First-principles data

Formula, Symmetry, System, expt., Method, Remark, Result
4H-Ge, -, -, "Ge (Fd-3m): volume 22.64 Å³/atom (298 K, diffraction)", PET-OMAD-S (machine-learned potential), -, volume 23 Å³ per atom
VO2(R), -, -, -, PBEsol, -, density of states within about 0.2 eV of the Fermi level 0.506 states/eV per atom; spin polarisation near the Fermi level 82.17 %
Ba2RuTaO6, Fm-3m, -, -, PBE, doubtful: it includes the strain energy of another functional's geometry, energy of formation -2.5 eV per atom
CaNbAsO6, P312, -, -, MACE-MPA-0 (machine-learned potential), -, elastic constant C44 35.02 GPa; Poisson's ratio (Hill average) 0.302; longitudinal speed of sound in a polycrystal 6.182 km/s; transverse speed of sound in a polycrystal 3.292 km/s; elastic Debye temperature 465.8 K
HfNi4Sn, F-43m, -, -, r2SCAN, -, lattice constant a 6.836 Å; density 11.06 g/cm³; mean distance to the nearest neighbour 2.550 Å; shortest distance from Hf to its first shell of neighbours 2.833 Å; longest distance from Hf to its first shell of neighbours 2.960 Å
AgCuIn, P3m1, -, -, PBE, doubtful, mean Fermi velocity 10.69 10⁵ m/s
B2 TiNi, Pm-3m, at 9 GPa, TiNi (P21/m) at ambient pressure: volume 13.64 Å³/atom (diffraction), PET-OMAD-S (machine-learned potential), -, volume 12 Å³ per atom
Mg5HgSTe5, Cm, -, -, GLLB-SC, doubtful, hole mass (harmonic mean over directions) 1.911 m_e
Na2MnCl4, Pbam, FM spin arrangement, -, PBE, -, net moment 0.7 μB per atom
LiGaSTe, Aem2, -, -, PET-OMat-S (machine-learned potential), -, volume 25 Å³ per atom
GeSiO4, P21, -, -, HSEsol, -, computed band gap 6.4 eV
ordered Cd0.75Zn0.25Se0.75Te0.25, P3m1, -, -, PBEsol+D3(BJ), -, energy of formation -0.4 eV per atom
ordered Ge0.25Si0.75O2, Immm, applied [010]–[100] shear of +6.75%, -, PBE0@PBE, -, computed band gap 6.6 eV
cubic perovskite KNiF3, Pm-3m, "(001) biaxial strain, ε = -3%", "unstrained KNiF3 (perovskite, Pm-3m): ordered moment 2.2 μB (for Ni)", HSE06, -, largest spin moment on one atom 1.737 μB
PbSnSbCl, R3m, "+2% biaxial strain in the (0001) plane, other dimensions held", -, PBEsol, -, lowest optical phonon at the zone centre (negative if imaginary) 45.01 cm⁻¹
AuReO4, I41/a, -, -, PBEsol, -, density 9.123 g/cm³; mean distance to the nearest neighbour 1.866 Å; lattice constant a 5.456 Å; lattice constant c 10.94 Å; mean distance from the Au site to its 8 nearest neighbours 2.531 Å